- GeSSe [P21/m]: r²SCAN+rVV10 mean distance from the Ge site to its 6 nearest neighbours 2.481 Å
- CsRb3TeHI [Imm2], +4.5% shear, axes [100] and [010]: DD-PBE0 theoretical smallest direct gap 3.897 eV
- MgTe [Fm-3m]: B1WC theoretical smallest direct gap 3.067 eV [lab value: MgTe (F-43m): band gap 3.5 eV (quoted in the Experimental column of Table 1)]
- AlVPd2 [P4/mmm]: GGA-PBEsol elastic constant C13 168.3 GPa, elastic constant C33 252.0 GPa, elastic constant C44 117.7 GPa, Drude plasma energy (mean over directions) 5.177 eV, Drude plasma energy (in the basal plane) 5.220 eV, Drude plasma energy (along c) 5.089 eV
- ZnAl2SnSb4 [I-42m]: DD-r²SCANH theoretical smallest direct gap 1.159 eV
- gamma-H2CdO2, +1% biaxial strain parallel to (001): revPBE0 theoretical smallest direct gap 4.394 eV
- SiC [C2/m]: HSE volume 10.7 Å³ per atom [lab value: SiC (R3m): volume 10.33 Å³/atom (diffraction)]
- TiTa2Nb3 [P4/mmm], +3% [110] uniaxial strain, lateral dimensions fixed: CHGNet 0.3.0 (machine-learned potential) energy relative to the unstrained cell 8.793 meV/atom, uniaxial stress, positive in tension 4.972 GPa
- anti-CdI2-type Ti2O, uniaxially strained by -1% along [1-100]: HISS volume 11.7 Å³ per atom
- TaTiWMo [P4mm]: r²SCAN volume 16.3 Å³ per atom
- ordered In0.75Ga0.25Sb0.25As0.75 [Amm2], +3.6% biaxial strain parallel to (100): SevenNet-0 (machine-learned potential) lowest optical phonon at the zone centre (negative if imaginary) 45.14 cm⁻¹
- Zr6CoSe2 [P-62m]: GGA-PBEsol density of states within about 0.2 eV of the Fermi level 0.634 states/eV per atom, shear modulus (Hill average) 71.00 GPa, Young's modulus (Hill average) 181.0 GPa, elastic constant C11 222.1 GPa, elastic constant C12 85.72 GPa, elastic constant C13 92.25 GPa
- In2O3 [P63/mmc]: r²SCAN+SOC volume 13.4 Å³ per atom [lab value: In2O3 (R-3c): volume 12.61 Å³/atom (diffraction)]
- NbCuNi6 [Cmmm]: WC density of states within about 0.4 eV of the Fermi level 1.236 states/eV per atom
- ordered PbSnSe0.5STe0.5 [Cm]: HSE density 6.703 g/cm³, mean distance to the nearest neighbour 2.843 Å, lattice constant a 14.29 Å, lattice constant b 4.290 Å, lattice constant c 7.584 Å, β of the conventional cell 100.5 °
- EuPtSn2Si [I4mm]: r²SCAN transverse speed of sound in a polycrystal 1.966 km/s, elastic Debye temperature 230.8 K
- NaSr2AcTe2Se2 [P2/m], uniaxially strained by +1% along [010]: r²SCAN lowest optical phonon at the zone centre (negative if imaginary) 44.97 cm⁻¹, mean electronic relative permittivity 5.257, long-wavelength refractive index (mean over directions) 2.293
- thortveitite-type Sc2Ge2O7, +3% biaxial strain parallel to (100): DD-RSH-CAM theoretical band gap 7.75 eV
- Ti3In [Pm-3m]: PBEsol+DMFT largest lasting moment of a d shell in the paramagnet 0.291 μB, largest instantaneous moment of a d shell 1.698 μB, mass enhancement of the quasiparticles 1.322
- SrTiP2O8 [P-3]: HISS+SOC bulk modulus 47 GPa
- CsNO3 [Pmmn], +2% biaxial strain parallel to (100): SOGGA lowest optical phonon at the zone centre (negative if imaginary) 41.53 cm⁻¹, mean electronic relative permittivity 2.512, long-wavelength refractive index (mean over directions) 1.585 [lab value: unstrained CsNO3 (hexagonal, P31): refractive index 1.55]
- RbSrAs [P4/nmm]: HLE17 hole mass (harmonic mean over directions) 1.217 m_e
- RbScTe2 [P63/mmc], +0.8% biaxial strain parallel to (0001): GGA-PBEsol energy relative to the unstrained cell 0.803 meV/atom, mean in-plane stress, positive in tension 0.486 GPa
- ordered BeCd0.5Zn0.5Se2 [P3m1]: HSE theoretical band gap 2.30 eV
- LaGe2NbO8 [I-4m2]: r²SCAN (remark: doubtful) mean electron mass 2.80 electron masses
- Bi2O2Te [I4/mmm]: SevenNet-0 (machine-learned potential) lowest optical phonon at the zone centre (negative if imaginary) 55.37 cm⁻¹
- ordered CrSn1.5Ge0.5 [Amm2]: r²SCAN density 8.466 g/cm³, mean distance to the nearest neighbour 2.711 Å, lattice constant a 4.822 Å, lattice constant b 4.818 Å, lattice constant c 8.997 Å, mean distance from Sn to its 14 nearest neighbours 3.040 Å
- SmYO2Br2 [Imma]: GGA-PBEsol density 5.843 g/cm³, mean distance to the nearest neighbour 2.533 Å, lattice constant a 5.425 Å, lattice constant b 5.456 Å, lattice constant c 16.55 Å, mean distance from Sm to its 4 nearest neighbours 2.273 Å
- BeHg3S4 [I-42m], -1% biaxial strain parallel to (001): HISS lowest optical phonon at the zone centre (negative if imaginary) 36.27 cm⁻¹
- Zr2HgI2Br2 [C2/m]: r²SCAN volume 33.4 Å³ per atom
- Ti2GaSb3 [P-4m2], in the unit cell of Zr2GaSb3: AM05 density of states within about 0.2 eV of the Fermi level 0.549 states/eV per atom
- Ca2HgNAs [P4/mmm]: r²SCAN volume 20.4 Å³ per atom